Computed values

| formula | space group | measured | functional | volume [Å^3/atom] |
|---|---|---|---|---|
| Tb5Pd2Bi | I4/mcm | - | DFT (r2SCAN) | 26.2 |
| Ca3Bi2O7 | Cmc21 | - | r2SCAN+rVV10 | 14.6 |
| BaCu2GeSe4 | P3121 | - | r2SCAN+rVV10 | 24.6 |
| Sc5Ti3N8 | R-3m | - | r2SCAN+rVV10 | 10.5 |
| Sr-åkermanite (Sr2MgSi2O7) | P-421m | volume = 13.81 Å³/atom (293 K, diffraction) | DFT (r2SCAN) | 13.8 |
| Ca2YW2O8(AsO4) | I41/a | volume = 12.41 Å³/atom (293 K, diffraction) | hybrid DFT (HSE06) | 12.5 |
| KNa2Sb | Fm-3m | - | DFT (r2SCAN) | 28.7 |
| BaWN3 | P21/c | - | DFT (r2SCAN) | 16.8 |